Cd2Hg2Se3Te (Pm) / PBEsol / ΔE_f: -0.35 eV/atom
tetragonal Ni2Ta (I4/mmm, No. 139) / AM05 (remark: doubtful: it includes the strain energy of another functional's geometry) / ΔE_f: -0.32 eV/atom
InBeP (P4/nmm) / LDA (remark: doubtful: it includes the strain energy of another functional's geometry) / ΔE_f: -0.09 eV/atom
tetragonal CuLiBr2 (P4/mmm, No. 123) / PBEsol / ΔE_f: -0.93 eV/atom
rhombohedral TlSbO3 (R-3, No. 148) / MACE-MPA-0 (machine-learned potential) / ΔE_f: -1.07 eV/atom
TaWC2 (C2/m) / r2SCAN / ΔE_f: -0.23 eV/atom
InGa3Sb4 (Pmm2) / PBEsol / ΔE_f: -0.10 eV/atom
C2Si (Imm2) / PBEsol / ΔE_f: 0.19 eV/atom
cubic NiIrSi (F-43m, No. 216) / PBE / ΔE_f: 0.01 eV/atom
cubic Mg4GeBr4 (P-43m, No. 215) / PBEsol / ΔE_f: -0.81 eV/atom
trigonal Mo2TaS3Se3 (P3m1, No. 156) / optB88-vdW / ΔE_f: -0.94 eV/atom
tetragonal MgLiSb (P4/nmm, No. 129) / PBE+D3(BJ) / ΔE_f: -0.54 eV/atom
tetragonal VTiTa3C5 (I4mm, No. 107) / PBE / ΔE_f: -0.67 eV/atom
trigonal Al2BiScO6 (P-3m1, No. 164) / r2SCAN / ΔE_f: -2.83 eV/atom
monoclinic Y4S5O (Cm, No. 8) / MACE-MPA-0+D3(BJ) (machine-learned potential) / ΔE_f: -2.42 eV/atom
MgZn2O3 (C2/m), C2/m order with 44% unlike pairs / PBE+D3(BJ) (remark: doubtful: it includes the strain energy of another functional's geometry) / ΔE_f: -1.85 eV/atom
orthorhombic ordered Zr0.5Ti0.5S2 (P21212, No. 18) / PBE / ΔE_f: -1.31 eV/atom
HfZrO4 (I41/a) / PBE / ΔE_f: -3.49 eV/atom
Sr2NH (R-3m) / PET-MAD-S 1.6 (machine-learned potential) / ΔE_f: -0.78 eV/atom
orthorhombic Sn8AuCu (C222, No. 21) / PBEsol (remark: doubtful: it includes the strain energy of another functional's geometry) / ΔE_f: -0.07 eV/atom
monoclinic ordered PtGe0.5Si0.5 (P21, No. 4) / LDA / ΔE_f: -0.46 eV/atom
rhombohedral GaInAl2O6 (R3, No. 146) / r2SCAN (remark: doubtful: it includes the strain energy of another functional's geometry) / ΔE_f: -2.62 eV/atom
HgZn5Se6 (Pm) / LDA / ΔE_f: -0.49 eV/atom
rhombohedral Pd2NaO3 (R-3m, No. 166) / revTPSS (remark: doubtful: it includes the strain energy of another functional's geometry) / ΔE_f: -0.72 eV/atom
Mg2CaSn2S5 (I4/mmm) / SevenNet-0 (machine-learned potential) / ΔE_f: -1.09 eV/atom
monoclinic Ga5InSb6 (Cm, No. 8) / revPBE (remark: doubtful: it includes the strain energy of another functional's geometry) / ΔE_f: -0.13 eV/atom
cubic Mn2Zr (Fd-3m, No. 227) / r2SCAN / ΔE_f: -0.01 eV/atom; vs experimental value: Mn2Zr (P63/mmc): formation enthalpy = -66.6 kJ/mol (high-temperature drop calorimetry)
triclinic MnLiO2 (P-1, No. 2) / r2SCAN (remark: doubtful: it includes the strain energy of another functional's geometry) / ΔE_f: -2.22 eV/atom; vs experimental value: MnLiO2 (Pmmn): formation enthalpy = -839.4 kJ/mol (powder, 300 K)
rhombohedral SnSc2SrO6 (R32, No. 155) / LAK (remark: doubtful: it includes the strain energy of another functional's geometry) / ΔE_f: -3.00 eV/atom
cubic TiO (Pm-3m, No. 221) / PBE (remark: doubtful: it includes the strain energy of another functional's geometry) / ΔE_f: -2.56 eV/atom; vs experimental value: TiO (cubic, Fm-3m): formation enthalpy = -519 kJ/mol (298 K)
trigonal MoW3Se7Te (P3m1, No. 156) / LDA (remark: doubtful: it includes the strain energy of another functional's geometry) / ΔE_f: -0.54 eV/atom
rhombohedral AlInPSb (R3m, No. 160) / PBEsol / ΔE_f: -0.19 eV/atom